Computed values

crystal; symmetry; case; method; remark; result; expt.
InGa3P4; Pmm2, No. 25; -; WC; -; calculated E_gap 1.22 eV; -
Y3Sc2Al2N7; I4/mmm; -; r2SCAN; -; volume per atom 12.3 Å^3/atom; -
AgCdI3; C2/m, No. 12; -; PBEsol+D3(BJ); -; volume per atom 31.7 Å^3/atom; -
IrPdSi2; Pmc21; -; PBEsol; -; volume per atom 14.3 Å^3/atom; -
Ru3Sn2Si; Cmmm, No. 65; -; HSE06; without LO-TO splitting; ω_max(Γ) 322 cm^-1; -
CsCl-type RhIn; Pm-3m; -0.8% biaxial strain in the (110) plane; PBEsol; -; calculated E_gap 0.00 eV; -
La2NdYPd4; Cm, No. 8; -; PET-OMat-S (machine-learned potential); -; B0 69 GPa; -
post-perovskite magnesium metagermanate; Cmcm, No. 63; (010)-plane biaxial strain: +1%; PBEsol; -; volume per atom 9.3 Å^3/atom; unstrained MgGeO3 (C2/c): volume = 10.88 Å³/atom (293 K, diffraction)
YSbV2O8; P2, No. 3; -; AK13; -; calculated E_gap 2.57 eV; -
Nb3TiRh2; P4mm, No. 99; -; r2SCAN+SOC; -; density of states within about 0.2 eV of the Fermi energy 0.906 states/eV per atom; -
MgFeO4; Pnc2, No. 30; -; revTPSS; doubtful: it includes the strain energy of another functional's geometry; formation energy per atom -1.31 eV per atom; -
Al4Si4Te3S; Pm; -; HSE06; -; calculated E_gap 1.51 eV; -